| Compound | Symmetry | Case | Method | Remark | Result | experiment |
|---|---|---|---|---|---|---|
| ordered Zr0.25Ti0.75O2 | P2/m | - | DFT-LDA | - | atomic volume 11 Å^3/atom | - |
| TiTaAl6 | Cmmm | - | DFT (PBE) | - | formation energy from the elements -0.4 eV/atom | - |
| ordered Hf0.75Ti0.25Se2 | Cmmm | - | DFT (PBEsol) | - | atomic volume 22 Å^3/atom | - |
| MgHf2O5 | Cmcm | 5 GPa | DFT (PBEsol) | - | theoretical lowest direct band-gap energy E_dir 4.926 eV | - |
| tetragonal dimolybdenum nitride | - | -1.5% biaxial strain in (001), no Poisson relaxation | DFT (PBEsol) | doubtful | strain-induced change in total energy 14.08 meV/atom | - |
| Nb2CIn MAX phase | P63/mmc | - | DFT-LDA | - | N(E) within ~0.2 eV of EF 0.464 states/eV per atom | - |
| rutile TiO2 | P42/mnm | - | CHGNet 0.3.0 (machine-learned potential) | - | atomic volume 11 Å^3/atom | volume 10.41 Å³/atom (diffraction) |
| InTe (indium(II) telluride) | - | 2D form | HSE06@PBE | - | theoretical lowest direct band-gap energy E_dir 2.126 eV | - |
| BaCaTi2O6 | P4/mmm | (001) in-plane biaxial strain of -0.75% | PET-MAD-S 1.6+D3(BJ) (machine-learned potential) | - | atomic volume 12 Å^3/atom | - |
| Sb2Te3 | - | sheet | DFT (PBE) | - | hole effective mass (harmonic mean over directions) 0.739 mₑ | - |
| HfMo3N4 | P2/m | (001) in-plane biaxial strain of -2% | MACE-MPA-0 (machine-learned potential) | - | atomic volume 10 Å^3/atom | - |
| Ba4Bi2PN | Amm2 | - | DFT (PBE) | - | atomic volume 36 Å^3/atom | - |
| Bi2Te3 (dibismuth tritelluride) | R-3m | - | PET-OMat-S+D3(BJ) (machine-learned potential) | - | compression modulus 41 GPa | bulk modulus 28.1 GPa (powder, equation-of-state fit below 3.2 GPa) |
| PbSi5Ge5C | Cm | - | PET-OMAD-S (machine-learned potential) | - | GH 43.01 GPa; E_Hill 108.7 GPa; νH 0.264; longitudinal sound velocity vl (polycrystalline) 5.245 km/s; transverse wave speed cT in a polycrystalline solid 2.970 km/s; elastic Debye temperature θD 359.2 K | - |
| Au2CuInSn4 | Pmn21 | at 0.5 GPa | PBEsol+SOC | - | N(E) within ~0.4 eV of EF 0.399 states/eV per atom | - |
| wurtzite ZnSe | P63mc | -0.75% biaxial strain in the (0001) plane | DFT (PBEsol) | doubtful | direction-averaged optical dielectric constant 7.230; static refractive index n(0) averaged over directions 2.689 | unstrained ZnSe (F-43m): refractive index 2.4 (infrared); unstrained ZnSe (cubic, F-43m): electronic permittivity 5.9 |
| AgScF4 | P4/mmm | 8 GPa | r2SCANh | - | theoretical lowest direct band-gap energy E_dir 3.868 eV | - |
| Ga4Al3N4P3 | Cm | - | DFT (PBEsol) | - | atomic volume 14 Å^3/atom | - |
| ordered MoS1.5Se0.5 | - | 2D form, in-plane strain: +1%, biaxial | HSE06@PBE | doubtful | electron affinity 3.6 eV | - |
| Pb2ZrTiO6 (lead zirconate titanate 50/50) | R3m | (0001) in-plane biaxial strain of -1.6% | DFT-LDA | - | atomic volume 13 Å^3/atom | - |
| Mo2SSe2Te | P3m1 | -0.75% uniaxial strain along [0001] | GW (G₀W₀@PBE) | - | theoretical lowest direct band-gap energy E_dir 1.173 eV | - |
| TiSiO4 (titanium orthosilicate) | F-43m | - | GW (G₀W₀@LDA) | - | theoretical lowest direct band-gap energy E_dir 7.372 eV | - |
| LiInO2 | I41/amd | +3.6% biaxial strain in the (100) plane, other dimensions held | DFT (PBEsol) | - | average nearest-neighbor distance 2.186 Å; shortest O–neighbor distance in the first coordination shell 2.184 Å; longest center-to-vertex distance in the O coordination polyhedron 2.744 Å | - |
| CuInW2O8 | C2/c | +2.4% biaxial strain in (100), no Poisson relaxation | DFT (PBEsol) | doubtful | me* 1.46 mₑ | - |
| cuprite (dicopper oxide) | - | (110) in-plane biaxial strain of +2.4% | DFT (PBEsol) | - | hole effective mass (harmonic mean over directions) 0.338 mₑ; strain-induced change in total energy 1.521 meV/atom; mean in-plane stress (negative in compression) 0.895 GPa | unstrained Cu2O (cuprite, Pn-3m): hole mass 0.575 m_e (time-resolved cyclotron resonance) |
| cubic RbNiF3 | Pm-3m | - | RPBE | - | GH 39.35 GPa; E_Hill 99.21 GPa; Γ-point frequency of the computational cell's topmost phonon branch 413.7 cm⁻¹; largest local magnetic moment (spin contribution) 1.612 μ_B; νH 0.261; longitudinal sound velocity vl (polycrystalline) 5.176 km/s | - |
| Co10NiCu | P3m1 | (0001) in-plane biaxial strain of +0.8% | MACE-MPA-0 (machine-learned potential) | - | atomic volume 11 Å^3/atom | - |
| 2H-aluminum monophosphide | - | - | DFT (PBEsol) | - | theoretical Eg 1.8 eV | AlP (cubic, F-43m): band gap 2.4 eV (298 K) |
| γ-elemental iron | - | - | DFT-LDA | not the ground state | N(E) within ~0.2 eV of EF 1.819 states/eV per atom; average vF 3.460 10⁵ m/s; largest local magnetic moment (spin contribution) 0.001 μ_B | ordered moment 0.7 μB (γ, for Fe, neutron diffraction) |
| Ru4CoNiAl6 | Cmmm | - | DFT (r2SCAN) | - | largest local magnetic moment (spin contribution) 0.848 μ_B | - |
| ordered In0.5Ga0.5N | Cm | uniaxial [010] strain of +1% | DFT (PBE) | - | atomic volume 14 Å^3/atom | - |
| SnS | - | sheet, on the lattice of SnSe | HSE06@PBE | - | theoretical Eg 1.9 eV | - |